DFT results

With PBEsol, we obtain for orthorhombic BiNbTiZr5 [Amm2] a K_0 of 105 GPa.
Calculations on a neutral lithium vacancy (V(Li)) (6-fold site) in rhombohedral Li4NaNBr2 [R-3m] (32 atoms per supercell) with SCAN yield a total magnetic moment per cell of 1 μ_B and a largest atomic spin magnetic moment of 0.352 μ_B.
With HSE06, we obtain for monoclinic Bi2Ga2Pt4ZrHf3 [C2] an average bond length from Zr to its 10 closest atoms of 2.994 Å and an average bond length from Hf to its 10 closest atoms of 2.989 Å.
With HSE06, we obtain for scandium at the niobium position (Sc(Nb)) in hexagonal Ir3NbY2 [P63/mmc] (substitution level 1/6) a substitution energy E_sub of -0.45 eV.
Calculations on the (110) surface of LiMgPtSb [F-43m] (9.1 Å film) with PBEsol (remark: doubtful) yield an E_vac − E_F of 2.84 eV.
Calculations on the (110) surface of Hf2Zr3C2N3 [I4/mmm] (6.9 Å film) with PBEsol yield a DOS near E_F (about ±0.2 eV) of 0.230 states/eV per atom.
With HSE06, we obtain for the (001) surface of Ti2IrRh [Cmcm] (6.4 Å film) a theoretical electronic band gap of 0.00 eV.
With MACE-MPA-0 (machine-learned potential), we obtain for tetragonal NiPdCaP2 [I-4m2] a lowest zone-center optical phonon frequency (negative if imaginary) of 84.40 cm^-1.
Calculations on the neutral potassium interstitial (K(i)) in cubic BaSi2 (barium silicide) [P4332] (24-atom supercell, Si-rich conditions) with PET-OMat-S (machine-learned potential) yield a ΔE_f of 4.13 eV.
Calculations on a neutral carbon vacancy (V(C)) in cubic AlSm3C [Pm-3m] (40-atom supercell, referenced to the pure elements) with PBEsol yield a ΔE_f of -0.99 eV.
Calculations on a neutral carbon interstitial (C(i)) in trigonal MgCO3 (magnesium carbonate) [P321] (45-atom supercell, referenced to the pure elements) with LDA (remark: doubtful: it includes the strain energy of another functional's geometry) yield a ΔE_f of 5.03 eV.
With HSE06, we obtain for a neutral Nb vacancy in HfTi5Nb2N8 [I4/mmm] (32-atom cell) a DOS near E_F (about ±0.4 eV) of 0.323 states/eV per atom.
Calculations on triclinic Ga2PAs [P1] with r2SCAN yield a theoretical widest band gap in the vicinity of the Fermi level of 1.589 eV and a theoretical gap between the highest occupied and lowest unoccupied levels of 1.589 eV. Experiment gives Ga2PAs (alloy, F-43m) a band gap of 2.0 eV (300 K).
With LDA, we obtain for the (101) surface of ScTi2Ga4 [I4/mmm] (4.2 Å film) an E_vac − E_F of 4.49 eV.
With HSE06, we obtain for a (100)-oriented tetragonal AuTaHf surface [P4/nmm] (film 8.6 angstroms in thickness) a theoretical electronic band gap of 0.00 eV.
With HSE06, we obtain for phosphorus at the sulfur position (P(S)) (site 1 of 2) in rhombohedral In3Se2S2 [R3m] (substitution level 1/8) a DOS near E_F (about ±0.4 eV) of 0.127 states/eV per atom.
Calculations on As substituting for Si in Ti2RhSi2 [P4/mbm] (1 in 12) with HSE06 yield a DOS near E_F (about ±0.4 eV) of 0.298 states/eV per atom.
With r²SCAN+D3(BJ), we obtain for Sb substituting for S in MgHgZn2S4 [I-42m] (1 in 16) a theoretical widest band gap in the vicinity of the Fermi level of 1.005 eV and a theoretical gap between the highest occupied and lowest unoccupied levels of 0.000 eV.
With PET-OMat-S (machine-learned potential), we obtain for orthorhombic Ga6Mg2Ba [Immm] a volume of 22.8 Å³ per atom.
Calculations on rhombohedral InCuO3 [R3m] with PBEsol yield a DOS near E_F (about ±0.2 eV) of 0.408 states/eV per atom.
With MEAM (force field), we obtain for a (110)-oriented monoclinic Pd7V5 surface [C2/m] (film 10.3 angstroms in thickness) a surface energy of 2.36 J/m2.
Calculations on Nb substituting for Sc in Sc2Mn2CSi2 [I4/mmm] (1 in 10) with r2SCAN yield a cell length a of 3.789 Å, a cell length c of 13.53 Å, a mean dopant–nearest-neighbour distance of 2.195 Å and a volumetric strain based on volume per atom of -0.203 %.
Calculations on MgHgZn2Se2S2 [Cm] with r2SCAN yield a harmonic mean of the directional hole effective masses of 0.503 mₑ, a G_VRH of 22.03 GPa, a Young's modulus (Voigt–Reuss–Hill average) of 58.92 GPa, an alloy formation enthalpy from the Cm parent compounds MgHgZn2Se4 and MgHgZn2S4 of 0.352 meV atom⁻¹, a ν_VRH of 0.337 and a longitudinal sound speed in the polycrystalline material of 4.190 km s⁻¹.
Calculations on PbAtI [Cm] with rVV10 yield a volume of 44.0 Å³ per atom.